Simulation summary

1. RhPtO$_{2}$ in R$\bar{3}$m: r²SCAN cell parameter a 3.001 angstrom, mass density 11.54 g/cc, nearest-neighbor distance averaged over all atoms 2.003 angstrom, mean separation ⟨d⟩ between platinum and its 2 closest neighbors 1.995 angstrom
2. Zr$_{2}$InN in P6$_{3}$/mmc, +1.5% biaxial strain in the (0001) plane: r²SCAN cell parameter a 3.341 angstrom, c-axis length 14.72 angstrom, mass density 7.264 g/cc, nearest-neighbor distance averaged over all atoms 2.495 angstrom, smallest first-neighbour distance of nitrogen 2.287 angstrom, maximum first-shell N–neighbour separation r$_{max}$ 2.287 angstrom; vs experimental value: unstrained Zr2InN (MAX phase, P63/mmc): a = 3.27, c = 14.83 Å; unstrained Zr2InN (hexagonal, P63/mmc): density = 7.53 g/cm³ (X-ray density)
3. InGaTe$_{2}$ in P4/mmm, at 3 GPa: r²SCAN cell parameter a 4.216 angstrom, c-axis length 5.950 angstrom, mass density 6.905 g/cc, nearest-neighbor distance averaged over all atoms 2.975 angstrom, smallest first-neighbour distance of gallium 2.975 angstrom, maximum first-shell Ga–neighbour separation r$_{max}$ 2.981 angstrom
4. TaNbMo$_{6}$ in P4/mmm: r²SCAN cell parameter a 4.500 angstrom, c-axis length 6.370 angstrom, mass density 10.93 g/cc, nearest-neighbor distance averaged over all atoms 2.756 angstrom, smallest first-neighbour distance of niobium 2.755 angstrom, maximum first-shell Nb–neighbour separation r$_{max}$ 2.755 angstrom
5. Si$_{2}$CGe in I$\bar{4}$2d, -1.5% biaxial strain in the (001) plane: r²SCAN cell parameter a 4.896 angstrom, c-axis length 9.750 angstrom, mass density 4.001 g/cc, nearest-neighbor distance averaged over all atoms 2.037 angstrom, smallest first-neighbour distance of germanium 2.335 angstrom, maximum first-shell Ge–neighbour separation r$_{max}$ 2.335 angstrom
6. HfNbTa$_{2}$Ge$_{2}$ in Cmcm, at 5 GPa: r²SCAN cell parameter a 5.362 angstrom, unit-cell parameter b 14.41 angstrom, c-axis length 5.365 angstrom, mass density 12.48 g/cc, nearest-neighbor distance averaged over all atoms 2.687 angstrom, smallest first-neighbour distance of hafnium 2.693 angstrom
7. In3GaSe2S2 in R3m, +1.5% uniaxial strain along [11-20]: r²SCAN+D3(BJ) cell parameter a 3.877 angstrom, c-axis length 49.01 angstrom, mass density 4.920 g/cc, nearest-neighbor distance averaged over all atoms 2.537 angstrom, smallest first-neighbour distance of indium 2.522 angstrom, maximum first-shell In–neighbour separation r$_{max}$ 2.785 angstrom
8. pyrochlore-type Sc$_{2}$Si$_{2}$O$_{7}$, -3% biaxial strain in the (111) plane: r²SCAN cell parameter a 9.183 angstrom, mass density 4.437 g/cc, nearest-neighbor distance averaged over all atoms 1.810 angstrom, smallest first-neighbour distance of oxygen 1.727 angstrom, maximum first-shell O–neighbour separation r$_{max}$ 2.010 angstrom, strain perpendicular to the (111) plane 2.551 %; vs experimental value: unstrained Sc2Si2O7 (Fd-3m): a = 9.287 Å (powder, X-ray diffraction); unstrained Sc2Si2O7 (pyrochlore, Fd-3m): density = 4.28 g/cm³
9. Hg$_{2}$Br$_{3}$I in Cm, at 0.5 GPa: HSE06+D3 cell parameter a 7.097 angstrom, unit-cell parameter b 4.618 angstrom, c-axis length 12.75 angstrom, mass density 6.102 g/cc, nearest-neighbor distance averaged over all atoms 2.500 angstrom, smallest first-neighbour distance of mercury 2.466 angstrom
10. GaAlNP in P3m1: r²SCAN cell parameter a 3.516 angstrom, c-axis length 5.792 angstrom, mass density 3.794 g/cc, nearest-neighbor distance averaged over all atoms 2.034 angstrom, smallest first-neighbour distance of nitrogen 1.881 angstrom, maximum first-shell N–neighbour separation r$_{max}$ 2.113 angstrom
11. HfFe$_{2}$Sn in Fm$\bar{3}$m: r²SCAN cell parameter a 6.161 angstrom, mass density 11.61 g/cc, nearest-neighbor distance averaged over all atoms 2.668 angstrom, mean separation ⟨d⟩ between hafnium and its 8 closest neighbors 2.668 angstrom
12. AuGaTe2 in I-42d: r²SCAN cell parameter a 6.260 angstrom, c-axis length 12.28 angstrom, mass density 7.206 g/cc, nearest-neighbor distance averaged over all atoms 2.675 angstrom, mean separation ⟨d⟩ between tellurium and its 4 closest neighbors 2.694 angstrom
13. MgY$_{2}$Ir$_{2}$ in Immm, at 1.5 GPa: r²SCAN cell parameter a 4.234 angstrom, unit-cell parameter b 5.894 angstrom, c-axis length 8.255 angstrom, mass density 9.455 g/cc, nearest-neighbor distance averaged over all atoms 2.762 angstrom, average of the 10 shortest interatomic distances from the Ir site 2.915 angstrom
14. 33R-SiC, +1.5% biaxial strain in the (0001) plane: r²SCAN cell parameter a 3.125 angstrom, c-axis length 82.88 angstrom, mass density 3.136 g/cc, nearest-neighbor distance averaged over all atoms 1.893 angstrom, smallest first-neighbour distance of carbon 1.890 angstrom, maximum first-shell C–neighbour separation r$_{max}$ 1.909 angstrom; vs experimental value: unstrained SiC (33R, R3m): a = 3.08, c = 83.1 Å; unstrained SiC (phase not stated): density = 3.17 g/cm³ (298 K, synthetic)
15. Li4OBr2 in I4/mmm, +0.75% uniaxial strain along [110]: HSE cell parameter a 3.914 angstrom, c-axis length 13.77 angstrom, mass density 3.204 g/cc, nearest-neighbor distance averaged over all atoms 2.152 angstrom, smallest first-neighbour distance of lithium 1.873 angstrom, maximum first-shell Li–neighbour separation r$_{max}$ 1.957 angstrom
16. Ga$_{2}$AlAs$_{3}$ in P3m1, at 2 GPa: r²SCAN cell parameter a 3.976 angstrom, c-axis length 9.738 angstrom, mass density 4.872 g/cc, nearest-neighbor distance averaged over all atoms 2.433 angstrom, smallest first-neighbour distance of arsenic 2.430 angstrom, maximum first-shell As–neighbour separation r$_{max}$ 2.438 angstrom
17. Al$_{5}$PBi$_{2}$Sb$_{2}$ in R3m: r²SCAN cell parameter a 4.320 angstrom, c-axis length 53.02 angstrom, mass density 4.810 g/cc, nearest-neighbor distance averaged over all atoms 2.600 angstrom, smallest first-neighbour distance of bismuth 2.690 angstrom, maximum first-shell Bi–neighbour separation r$_{max}$ 2.739 angstrom
18. IrSbTe in Pmn2$_{1}$: GGA-PBEsol cell parameter a 4.058 angstrom, unit-cell parameter b 5.269 angstrom, c-axis length 6.398 angstrom, mass density 10.72 g/cc, nearest-neighbor distance averaged over all atoms 2.620 angstrom, mean separation ⟨d⟩ between antimony and its 4 closest neighbors 2.688 angstrom; vs experimental value: IrSbTe (pyrite type, P213): density = 11.2 g/cm³ (298 K, ordered, X-ray density)
19. PdSe2Br2Cl4 in P-1: r²SCAN+D3(BJ) cell parameter a 4.760 angstrom, c-axis length 8.519 angstrom, mass density 3.693 g/cc, nearest-neighbor distance averaged over all atoms 2.256 angstrom, smallest first-neighbour distance of chlorine 2.164 angstrom, maximum first-shell Cl–neighbour separation r$_{max}$ 2.316 angstrom
20. TiPtS$_{2}$Se$_{2}$ in P$\bar{3}$m1, at 6 GPa: r²SCAN+D3(BJ) cell parameter a 3.492 angstrom, c-axis length 10.28 angstrom, mass density 7.112 g/cc, nearest-neighbor distance averaged over all atoms 2.441 angstrom
21. Cr$_{2}$S$_{3}$Se in P3m1, at 8 GPa: r²SCAN+D3(BJ) cell parameter a 3.026 angstrom, c-axis length 11.29 angstrom, mass density 5.179 g/cc, nearest-neighbor distance averaged over all atoms 2.273 angstrom, smallest first-neighbour distance of chromium 2.245 angstrom, maximum first-shell Cr–neighbour separation r$_{max}$ 2.370 angstrom
22. Al$_{8}$P$_{4}$As$_{3}$Sb in P3m1: r²SCAN cell parameter a 3.976 angstrom, c-axis length 26.20 angstrom, mass density 3.177 g/cc, nearest-neighbor distance averaged over all atoms 2.414 angstrom, smallest first-neighbour distance of antimony 2.555 angstrom, maximum first-shell Sb–neighbour separation r$_{max}$ 2.653 angstrom
23. Cu$_{2}$GeTe$_{3}$ in Imm2: r²SCAN cell parameter a 4.288 angstrom, unit-cell parameter b 12.65 angstrom, c-axis length 5.933 angstrom, mass density 6.013 g/cc, nearest-neighbor distance averaged over all atoms 2.566 angstrom, smallest first-neighbour distance of copper 2.554 angstrom; vs experimental value: a = 4.212 Å (X-ray powder diffraction, on the paper's own axes); Cu2GeTe3 (ZnS type): density = 6.14 g/cm³ (directly measured, not X-ray)
24. GeSi$_{3}$O$_{8}$ in Cmmm: r²SCAN cell parameter a 5.973 angstrom, unit-cell parameter b 6.019 angstrom, c-axis length 5.445 angstrom, mass density 4.834 g/cc, nearest-neighbor distance averaged over all atoms 1.775 angstrom
25. CaYIr$_{4}$ in F$\bar{4}$3m: GGA-PBEsol cell parameter a 7.488 angstrom, mass density 14.20 g/cc, nearest-neighbor distance averaged over all atoms 2.799 angstrom, smallest first-neighbour distance of calcium 3.104 angstrom, maximum first-shell Ca–neighbour separation r$_{max}$ 3.243 angstrom
26. In$_{3}$AlS$_{6}$ in R3: r²SCAN cell parameter a 6.462 angstrom, c-axis length 17.36 angstrom, mass density 4.473 g/cc, nearest-neighbor distance averaged over all atoms 2.476 angstrom
27. In$_{3}$Ga$_{5}$Se$_{5}$S$_{3}$ in P3m1: r²SCAN+D3(BJ) cell parameter a 3.791 angstrom, c-axis length 32.36 angstrom, mass density 4.881 g/cc, nearest-neighbor distance averaged over all atoms 2.476 angstrom, smallest first-neighbour distance of gallium 2.392 angstrom, maximum first-shell Ga–neighbour separation r$_{max}$ 2.608 angstrom
28. AgCu$_{8}$ in I4/mmm, +2.4% biaxial strain in the (001) plane: r²SCAN cell parameter a 2.708 angstrom, c-axis length 29.99 angstrom, mass density 9.308 g/cc, nearest-neighbor distance averaged over all atoms 2.512 angstrom, smallest first-neighbour distance of silver 2.708 angstrom, maximum first-shell Ag–neighbour separation r$_{max}$ 2.724 angstrom
29. thiogallate-type CdAl$_{2}$Se$_{4}$: r²SCAN cell parameter a 5.820 angstrom, c-axis length 10.77 angstrom, mass density 4.389 g/cc, nearest-neighbor distance averaged over all atoms 2.437 angstrom; vs experimental value: a = 5.735 Å (tetragonal, chalcopyrite type), density = 4.54 g/cm³ (defect chalcopyrite)
30. BaFeTeO$_{6}$ in P312: r²SCAN (remark: doubtful) cell parameter a 5.169 angstrom, nearest-neighbor distance averaged over all atoms 2.017 angstrom
31. BaPdZn$_{2}$Sn in Imm2, at 2 GPa: r²SCAN cell parameter a 4.662 angstrom, unit-cell parameter b 4.722 angstrom, c-axis length 10.30 angstrom, mass density 7.221 g/cc, nearest-neighbor distance averaged over all atoms 2.767 angstrom, average of the 5 shortest interatomic distances from the Sn site 2.700 angstrom
32. Pd2CuIn in I4/mmm: r²SCAN cell parameter a 4.092 angstrom, c-axis length 7.272 angstrom, mass density 10.67 g/cc, nearest-neighbor distance averaged over all atoms 2.737 angstrom, mean separation ⟨d⟩ between indium and its 12 closest neighbors 2.789 angstrom